GGA-PBEsol gives Pb$_3$S$_2$Se (Immm, No. 71) an a-axis lattice constant of 4.218 Å, a unit-cell edge length b of 5.978 Å, a c-axis length of 12.66 Å, a theoretical density of 7.954 g/cm^3 and an average distance from each atom to its closest neighbor of 2.955 Å.
SevenNet-0 (machine-learned potential) predicts that AlYO$_3$ (R$\bar{3}$, No. 148) has a volume of 11.6 A^3/atom. Experimentally, AlYO3 (P63/mmc) has a volume of 12.34 Å³/atom (diffraction).
LAK predicts that PbVO$_4$ (Cmmm, No. 65) (on the lattice of VSnO4) has a maximum spin magnetic moment on a single atom of 0.980 μ_B.
HSE06 hybrid DFT gives NbTaN$_2$ (P$\bar{6}$, No. 174) a computed E$_g$ of 0.00 eV.
GGA-PBE gives TaO$_2$F (P4$_2$/mmc, No. 131) (at 6 GPa) a volume of 14.9 A^3/atom.
GW (G₀W₀@PBE) gives TaYO$_4$ (P$\bar{4}$m2, No. 115) a computed lowest direct bandgap of 4.127 eV. When TaYO4 (C2/c) is measured, the band gap is 5.0 eV (transmittance).
HSE06 hybrid DFT predicts that W$_2$InNaO$_8$ (P2, No. 3) has a computed E$_g$ of 4.45 eV.
GGA-PBE predicts that HfTi$_3$CN$_3$ (R3m, No. 160) (+2% biaxial strain in the (0001) plane) has a volume of 10.6 A^3/atom.
r2SCAN meta-GGA gives InSc$_2$YN$_4$ (R$\bar{3}$m, No. 166) (-3.6% uniaxial strain along [0001], other dimensions held) a directionally averaged hole effective mass (harmonic mean) of 0.606 m0.
GGA-PBE gives Sn$_2$CSe$_6$ (C222, No. 21) (at 4.5 GPa) an a-axis lattice constant of 5.885 Å, a unit-cell edge length b of 12.84 Å, a c-axis length of 7.179 Å, a theoretical density of 4.427 g/cm^3, an average distance from each atom to its closest neighbor of 2.227 Å and a shortest C nearest-neighbour distance of 1.968 Å.
PW91 predicts that AlGaN$_2$ (P4/mmm, No. 123) (remark: without LO-TO splitting) has a highest Γ-point phonon frequency of 648 cm⁻¹.
PET-OMAD-S (machine-learned potential) predicts that Cd$_2$SbCl (R$\bar{3}$m, No. 166) has a volume of 25.6 A^3/atom.